DFT results

crystal; symmetry; system; experiment; functional; net magnetic moment μ [μB per atom]
FeCoNi; P3m1; (0001)-plane biaxial strain: +1.5%; unstrained Fe0.333Co0.333Ni0.333 (alloy, Fm-3m): saturation moment per atom 1.702 μB (5 K, SQUID magnetometry); DFT (PBEsol); 1.7
MnFePdNi5; P4/mmm; -; -; PW91; 1.2